DFT results

## V2Mg2O7 (space group C2/m, No. 12)
r2SCAN results
lowest ω_opt(Γ) (< 0 if imaginary): 96.67 1/cm

## In2NP (space group P3m1, No. 156), P3m1 order with 50% unlike pairs
r2SCAN results
computed band-gap energy: 0.0 eV

## PbCsSiO3F (space group P-6m2, No. 187)
evGW0@r2SCAN results
computed smallest direct gap: 5.596 eV

## TiCr2NiSe6 (space group R3, No. 146)
MS0 results
maximum local spin moment: 2.920 μB

## Ni5Fe2Mn (space group Cmmm, No. 65)
PBEsol results
formation energy per atom: 0.0 eV atom⁻¹

## Cr2Al (space group P-3m1), spins parallel
r2SCAN results
maximum local spin moment: 0.004 μB
lab value: Cr2Al (tetragonal MoSi2 type, I4/mmm): ordered moment = 1.06 μB (for Cr, 298 K, powder neutron diffraction)

## BiCu2SrF8 (space group P-1, No. 2)
r2SCAN results
mean atomic volume: 14 Å3/atom

## AlAgO2 (space group P63/mmc, No. 194), +1.2% biaxial strain in the (11-20) plane
PBEsol results
mean atomic volume: 11 Å3/atom
lab value: unstrained AlAgO2 (P63/mmc): volume = 11.09 Å³/atom (diffraction)

## RhCa8 (space group Fm-3m, No. 225)
mBEEF results
mean atomic volume: 41 Å3/atom

## AgNiRhW (space group P4mm, No. 99)
HSE06 results
remark: doubtful: it includes the strain energy of another functional's geometry
formation energy per atom: 0.4 eV atom⁻¹

## tetragonal CHN, at 1.5 GPa
rVV10 results
lowest ω_opt(Γ) (< 0 if imaginary): 255.5 1/cm

## C6H9N3S2 (space group P21, No. 4)
rVV10 results
computed smallest direct gap: 1.685 eV

## BiAuCa (space group P4/nmm, No. 129)
WC results
mean atomic volume: 27 Å3/atom
lab value: BiAuCa (F-43m): volume = 26.80 Å³/atom (diffraction)

## In8P4As3Sb (space group P3m1, No. 156)
GFN1-xTB (tight binding) results
mean atomic volume: 28 Å3/atom

## CuSr2Sb (space group Fm-3m, No. 225)
WC results
Voigt–Reuss–Hill shear modulus: 23.77 GPa
isotropic Young's modulus in the Voigt–Reuss–Hill (VRH) scheme: 59.15 GPa
c11: 76.77 GPa
c12: 19.46 GPa
c44: 20.97 GPa

## CClN (space group Pmmn), at 4.5 GPa
HSE06+D3 results
a: 3.445 Å
length of lattice vector b: 5.105 Å
lattice constant c: 5.454 Å
D_calc: 2.129 g cm⁻³
mean nearest-neighbour (NN) spacing: 1.302 Å
min. N–1NN distance: 1.155 Å
lab value: CClN (Pmmn): a = 3.977, b = 5.684, c = 5.74 Å (diffraction, on the paper's own axes)

## VCr2 (space group P21/m)
r2SCAN results
R(589 nm): 61.10 %
index of refraction at 589 nm: 4.042
Im(ñ) at 589 nm: 4.018
index of refraction at 193 nm: 0.662
Im(ñ) at 193 nm: 2.530

## A15 CoV3, +1% uniaxial strain along [110]
r2SCAN results
D_calc: 7.123 g cm⁻³
mean nearest-neighbour (NN) spacing: 2.376 Å
min. V–1NN distance: 2.304 Å
longest V bond length in the first coordination shell: 2.844 Å
average transverse strain: -0.289 %

## Co3Si (space group Fm-3m)
WC results
total magnetic moment per atom: 0.9 Bohr magnetons per atom

## Ga3Y (space group I4/mmm, No. 139)
PBEsol results
formation energy per atom: -0.5 eV atom⁻¹

## Pt5ScAs (space group P4/mmm, No. 123)
PBEsol results
lowest ω_opt(Γ) (< 0 if imaginary): 84.45 1/cm

## In2CoSr2O6 (space group C2/m, No. 12)
HSE06 results
maximum local spin moment: 2.712 μB

## Sr3In3Ge2NbO14 (space group P321, No. 150)
HSE06 results
computed band-gap energy: 4.4 eV

## AuZnAg8La10 (space group I4/mmm, No. 139)
BEEF-vdW results
remark: doubtful: it includes the strain energy of another functional's geometry
formation energy per atom: -0.3 eV atom⁻¹